ordered Mg0.5Zn0.5HfO3 (space group R3) / PW91 (remark: doubtful) / harmonic mean of the directional hole effective masses 2.254 m₀
Ge2BiSb3Te8 (space group Pm) / MACE-MPA-0 (machine-learned potential) / Hill shear modulus 9.56 GPa / isotropic Young's modulus in the Voigt–Reuss–Hill (VRH) scheme 26.51 GPa / Hill-averaged Poisson ratio 0.387 / polycrystalline longitudinal elastic wave velocity vl 2.781 km s⁻¹ / transverse elastic wave velocity in the polycrystal 1.196 km s⁻¹ / elastic-constant Debye temperature TD 128.2 K
half-Heusler YPdBi (space group F-43m), +3% uniaxial strain along [110], other dimensions held / GGA-PBE (remark: without LO-TO splitting) / highest optical phonon frequency at Γ 146 cm⁻¹
ordered Mg0.5Zn0.5Sc2Se4 (space group F-43m) / PET-OMat-S (machine-learned potential) / volume 24.8 Å³ per atom
NaLaMn2O6 (space group P4/mmm), spins ferromagnetic / GGA-PBEsol / net magnetic moment μ 0.60 Bohr magnetons per atom
ordered BaGeS1.5Se1.5 (space group C2/m) / DFT-LDA / density of states N(E) averaged over approximately EF ± 0.2 eV 0.202 states/eV per atom
WNiAl2 (space group Fm-3m) / GGA-PBE / density 8.836 g/cm^3 / mean nearest-neighbor separation 2.625 angstrom / cell length a 6.063 angstrom / average W-site bond length (8 nearest neighbors) 2.625 angstrom
ordered InAs0.75Sb0.25 (space group Cm), +0.8% uniaxial strain along [100] / GGA-PBEsol / cell length a 14.65 angstrom / b 4.379 angstrom / lattice parameter c 7.581 angstrom / density 5.593 g/cm^3 / mean nearest-neighbor separation 2.660 angstrom / shortest bond length from In to its first coordination sphere 2.622 angstrom
rutile TiO2 / GGA-PBE / minimum optical phonon frequency ω_min at the Γ point (imaginary modes negative) -101.4 cm⁻¹
CdSnO2 (space group P4mm) / rev-vdW-DF2 / cell length a 3.973 angstrom / lattice parameter c 4.411 angstrom / density 6.274 g/cm^3 / mean nearest-neighbor separation 2.224 angstrom
InAlNSb (space group P3m1) / GGA-PBEsol (remark: doubtful) / mean magnitude of the group velocity on the Fermi surface 3.997 10⁵ m/s
sphalerite-type CdTe / PET-OMat-S+D3(BJ) (machine-learned potential) / volume 34.7 Å³ per atom; vs experimental value: volume = 34.01 Å³/atom (diffraction)
MgSiP2O8 (space group Amm2) / GGA-PBEsol / E_form -2.36 eV/atom
Sb2Se3, freestanding sheet / LAK / electron affinity 4.78 eV
VTaNb2N4 (space group P-6m2), P-6m2 order with 9% unlike pairs / LAK (remark: doubtful: it includes the strain energy of another functional's geometry) / E_form -1.15 eV/atom
Fe2CoPt5 (space group P4/mmm), on the lattice of Fe2CoNi5 / GGA-PBEsol / mean nearest-neighbor separation 2.428 angstrom / average Pt-site bond length (12 nearest neighbors) 2.469 angstrom